## SnBi in I4̄m2
GGA-PBE results
energy of formation: 0.05 eV per atom

## BiAsS₄ in I4₁/a
SevenNet-l3i5 (machine-learned potential) results
energy of formation: -0.01 eV per atom

## YTaO₄ in Cmmm
r²SCAN results
energy of formation: -3.45 eV per atom
measured: YTaO4 (M' monoclinic, P2/c): formation enthalpy -2067 kJ/mol (powder, 298 K, oxide melt solution calorimetry with literature oxide enthalpies)

## Zr₄MoN₅ in R3̄m
GGA-PBEsol results
energy of formation: -1.63 eV per atom

## SnNb₃Ge₄ in Pmm2
GGA-PBEsol results
energy of formation: 0.23 eV per atom

## CuTa in Pm-3m
revPBE results
energy of formation: 0.20 eV per atom

## HfPt7Si8 in Pm
r²SCAN results
energy of formation: -0.64 eV per atom

## Ba₃ZrTi₂O₉ in Pmm2
r2SCAN+rVV10 results
remark: doubtful: it includes the strain energy of another functional's geometry
energy of formation: -3.57 eV per atom

## PbMo₃C₂Ge₂ in Cmm2
GGA-PBEsol results
remark: doubtful: it includes the strain energy of another functional's geometry
energy of formation: 0.71 eV per atom

## WAl₂B₂ in Imm2
GGA-PBEsol results
energy of formation: 0.12 eV per atom

## PdNiSi₂ in Pmc2₁
PET-OMat-S (machine-learned potential) results
energy of formation: -0.49 eV per atom

## Ba₂YPaO₆ in Fm3̄m
GGA-PBEsol results
energy of formation: -3.39 eV per atom